Computed values

ZrPdSn (F-43m)
functional: GW (G₀W₀@PBE)
calculated band gap E_g: 0.73 eV

GaAs
functional: TPSS
calculated band gap E_g: 0.43 eV
lab value: band gap = 1.42 eV (zincblende, 300 K, spectroscopic ellipsometry)

InGa₅P₃As₃ (Cm, monoclinic), -2.25% biaxial strain parallel to (001)
functional: HSE06@PBE
calculated band gap E_g: 1.48 eV

In₃GaSe₂S₂ (P3m1, trigonal), -3% biaxial strain parallel to (0001)
functional: GLLB-SC
calculated band gap E_g: 1.99 eV

pyrochlore Cd₂Ta₂O₇, +3% biaxial strain parallel to (110)
functional: DFT (PBE)
calculated band gap E_g: 1.87 eV
lab value: unstrained Cd2Ta2O7 (Fd-3m): band gap = 3.35 eV

GaAlNAs (P3m1, trigonal)
functional: PW91
calculated band gap E_g: 0.00 eV

Nb₂CN (Cmmm, orthorhombic), P4/mmm site ordering
functional: DFT (PBE)
calculated band gap E_g: 0.00 eV

AlBN₂ (Cm, monoclinic), -1% biaxial strain parallel to (001)
functional: PW91
calculated band gap E_g: 2.20 eV

Li₂SrNb₂S₇ (I4/mmm, tetragonal)
functional: DFT (PBEsol)
calculated band gap E_g: 0.00 eV

Ga₂BP₃ (Imm2, orthorhombic), P = 20 GPa
functional: PBE0@PBE
calculated band gap E_g: 1.82 eV

Ba₂SrTi₃O₉ (Pmm2, orthorhombic), [100] axis strained uniaxially by -1%
functional: DFT (PBE)
calculated band gap E_g: 1.87 eV

Sr₂PbZrO₆ (P4/mmm, tetragonal)
functional: DFT (PBE)
calculated band gap E_g: 0.76 eV

ScInN₂ (R3̄m, rhombohedral), (101̄0) in-plane biaxial strain of +3%, no out-of-plane cell relaxation
functional: DFT (r2SCAN)
calculated band gap E_g: 2.09 eV

Cs₃CuO (P6₃/mmc, hexagonal), +1% [11̄00] uniaxial strain, lateral dimensions fixed
functional: hybrid DFT (HSE06)
calculated band gap E_g: 2.43 eV

Al₄TeSe₂S (P3m1, trigonal)
functional: HSE06@PBE
calculated band gap E_g: 1.18 eV

VTaO₄ (I4₁md, tetragonal)
functional: revTPSS
remark: doubtful: so small a gap may close between the k-points
calculated band gap E_g: 0.04 eV